With DFT-r2SCAN, we obtain for CrCl (space group I-4m2) a net magnetization of 0.00 μB per atom. With r2SCAN+U, we obtain for Tl2ThUO6 (space group Fm-3m) an incompressibility of 133 GPa. Calculations on tetragonal Mg2In5Bi (space group P4/mmm, #123) with DFT-PBE yield a shear modulus of 5 GPa and a modulus of elasticity of 15 GPa. Calculations on monoclinic Co3TiO5 (space group C2, #5) with r2SCAN+U yield a volume per atom of 10.3 Å3/atom. Calculations on trigonal CrSeCl (space group P3m1, #156) with r2SCAN+rVV10 yield an enthalpy of formation of -1.18 eV per atom. Calculations on cubic Lu2Sn2O7 (space group Fd-3m, #227) with DFT-r2SCAN yield a mass per unit volume of 8.50 g/cm3, a decomposition energy (negative if stable) of -18 meV atom⁻¹ and a cohesive energy of 5.98 eV per atom. With DFT-r2SCAN, we obtain for orthorhombic LuSeCl (space group Pmmn, #59) a mass per unit volume of 5.67 g/cm3 and a cohesive energy of 5.02 eV per atom. With DFT-r2SCAN, we obtain for Ho6PtAu (space group Amm2) a mass per unit volume of 10.51 g/cm3, a decomposition energy (negative if stable) of 52 meV atom⁻¹ and a density of states at the Fermi level of 0.90 per eV per atom. With r2SCAN+rVV10, we obtain for trigonal ScHfBe4C4 (space group P-3m1, #164) a mass per unit volume of 5.60 g/cm3, a cohesive energy of 6.20 eV per atom and a density of states at the Fermi level of 0.205 per eV per atom. Calculations on CdFeO3 (space group Pnma) with DFT-r2SCAN yield a volume per atom of 10.4 Å3/atom. With DFT-r2SCAN, we obtain for K2HfIrO6 (space group Fmmm) an enthalpy of formation of -1.97 eV per atom. With DFT-r2SCAN, we obtain for hexagonal Au2Ga2Sn (space group P63/mmc, #194) an incompressibility of 88 GPa. With DFT-r2SCAN, we obtain for orthorhombic Na2CrO3 (space group Fddd, #70) a largest atomic magnetic moment of 1.68 μB, a magnetisation μ0M of 0.00 T and a ferromagnetic stabilization energy relative to the lowest competing magnetic order of -14 meV per magnetic atom. With r2SCAN+rVV10, we obtain for monoclinic InSb2Se4Br (space group C2/m, #12) an enthalpy of formation of -0.51 eV per atom. Calculations on Th3Sn2Se8 (space group R-3m) with DFT-HSE06 yield a calculated Eg (direct) of 2.65 eV. With DFT-r2SCAN, we obtain for tetragonal ordered Ta0.5Nb0.5Ni2 (space group P4/mmm, #123) an enthalpy of formation of -0.27 eV per atom. Calculations on rhombohedral KYS2 (space group R-3m, #166) with HSEsol yield a calculated Eg (direct) of 3.98 eV, a mass per unit volume of 3.17 g/cm3 and a decomposition energy (negative if stable) of -198 meV atom⁻¹. Calculations on cubic Ti2ReNi (space group Fm-3m, #225) with DFT-r2SCAN yield an enthalpy of formation of -0.45 eV per atom. With DFT-r2SCAN, we obtain for CsIrS2 (space group R-3m) a net magnetization of 0.00 μB per atom. With r2SCAN+D4, we obtain for monoclinic C2N4TeS (space group Pc, #7) an enthalpy of formation of 0.45 eV per atom. With r2SCAN fit to orders, we obtain for orthorhombic CdVO3 (space group Pnma, #62) (transition: Curie) a mean-field estimate of the Curie point from Jij fitted to spin-configuration energies of 86 K, a Curie–Weiss temperature ΘCW from exchange parameters fitted to magnetic orderings of 86 K, a magnon bandwidth W from a fit to the energies of magnetic configurations of 73 meV and a spin stiffness D (fit to magnetic orderings) of 74 meV Å². In experiments on it, the Curie-Weiss temperature is 46 K (from the magnetic susceptibility, on a polycrystal). Calculations on rhombohedral InTaI6 (space group R-3, #148) with DFT-r2SCAN yield a mass per unit volume of 5.23 g/cm3, a decomposition energy (negative if stable) of 78 meV atom⁻¹ and a cohesive energy of 2.76 eV per atom. With DFT-r2SCAN, we obtain for cubic Cs2O (space group Fm-3m, #225) a net magnetization of 0.00 μB per atom. Calculations on ThCr2Si2-type HoIr2Si2 with DFT-r2SCAN yield an enthalpy of formation of -1.18 eV per atom.